PbSnS2, sheet, +1.5% biaxial strain in its plane; WC (remark: doubtful); EA 3.52 eV
HAsS3 (space group R-3); PBE+D3(BJ); theoretical energy gap 0.00 eV
Si2CGe (space group Cm); PET-OMAD-S (machine-learned potential); volume 14.8 A^3/atom
trigonal Te (space group P3_121), (0001) plane strained biaxially by +1.5%, remaining dimensions unchanged; SevenNet-l3i5+D3(BJ) (machine-learned potential); energy difference ΔE with respect to the unstrained lattice 1.565 meV atom⁻¹; average of the two in-plane principal stresses (tension taken as positive) 0.550 GPa
CuSnO2 (copper tin oxide) (space group P4mm), (001) plane strained biaxially by +3%, remaining dimensions unchanged; rev-vdW-DF2; energy difference ΔE with respect to the unstrained lattice 19.02 meV atom⁻¹; average of the two in-plane principal stresses (tension taken as positive) 6.234 GPa
Mo2S3Se, 2D sheet; r2SCAN (remark: doubtful); EA 5.55 eV
NbCr4MoC6 (space group P-6m2); PET-OMat-S (machine-learned potential); Hill-averaged shear modulus G_H 230.6 GPa; VRH Young's modulus 562.0 GPa; elastic constant C11 581.1 GPa; elastic constant C12 155.3 GPa; elastic constant C13 199.6 GPa; elastic constant C33 754.7 GPa
HgMg3S3Se (space group P3m1); PBE; elastic constant C13 33.90 GPa; elastic constant C33 85.54 GPa; elastic constant C44 14.83 GPa
GeSiN2O (space group Cc), under biaxial strain of -1.5% in the (010) plane; PBEsol; maximum distance from Si to its first-shell neighbors 1.730 angstrom; strain component in the direction normal to (010) 0.704 %
MoSSe (space group P-6m2); B3LYP; theoretical energy gap 1.56 eV [lab value: MoSSe (P3m1): optical gap = 1.68 eV (film, 1 layer, photoluminescence)]
Zr3N (zirconium nitride) (space group R-3c), (0001) plane strained biaxially by -2.25%, remaining dimensions unchanged; PBEsol (remark: without LO-TO splitting); highest phonon wavenumber at q = 0 (without LO–TO splitting) 546 cm⁻¹
GaTaSe4 (space group P2/m); revPBE; density of states N(E) averaged over approximately E_F ± 0.2 eV 0.291 states/eV per atom
CeTe3 (cerium telluride), 2D sheet, isotropic in-plane strain of -2%; LDA (remark: doubtful); magnetic moment 0.18 μB per atom
A15 Nb3Si (space group Pm-3n), on the lattice of Nb3Ge; PBE; density of states N(E) averaged over approximately E_F ± 0.2 eV 1.337 states/eV per atom
BaTaIr6Si4 (barium tantalum iridium silicide) (space group P6/mmm); r2SCAN (remark: doubtful); density of states N(E) averaged over approximately E_F ± 0.4 eV 0.544 states/eV per atom
WMoSeTe3 (space group P3m1), (0001) plane strained biaxially by +1%, remaining dimensions unchanged; rev-vdW-DF2; average nearest-neighbor distance ⟨d_NN⟩ 2.682 angstrom; d_min(Se–first shell) 2.578 angstrom; maximum distance from Se to its first-shell neighbors 2.578 angstrom
SnSi5C6 (space group P3m1), ε_[1-100] = -2%, uniaxial; HSE06@PBE; theoretical energy gap 1.23 eV
Y2O3 (yttrium oxide) (space group P-3m1), fixed La2O3 cell; PBEsol; frequency of the lowest Γ-point optical mode (negative values denote imaginary frequencies) -71.55 cm⁻¹; ε_∞ (isotropic average) 4.498; polarization-averaged long-wavelength refractive index 2.121; optical birefringence (extraordinary minus ordinary) -0.008 [lab value: unstrained Y2O3 (Ia-3): electronic permittivity = 3.7 (square of refractive index), refractive index = 1.92 (average index)]
Rb2ZnSeSO6 (space group R-3m); HSE06; theoretical energy gap 5.49 eV
LiIn3 intermetallic (space group P6_3/mmc); optB86b-vdW (remark: doubtful: it includes the strain energy of another functional's geometry); E_form -0.14 eV/atom
BaC2 (barium carbide) (space group P6/mmm); PBEsol; average Fermi velocity 8.912 10⁵ m/s
TaAl intermetallic (space group Cmmm); MS2; density of states N(E) averaged over approximately E_F ± 0.2 eV 0.363 states/eV per atom; average Fermi velocity 5.736 10⁵ m/s
ZrFeH2 (zirconium iron hydride) (space group Cmcm); MACE-MPA-0 (machine-learned potential); volume 9.0 A^3/atom
VPtNi intermetallic (space group Imm2), ε_[100] = -2%, uniaxial; PBE; density of states N(E) averaged over approximately E_F ± 0.2 eV 0.745 states/eV per atom; average Fermi velocity 3.928 10⁵ m/s; energy difference ΔE with respect to the unstrained lattice 5.065 meV atom⁻¹; uniaxial stress (tension positive) -6.834 GPa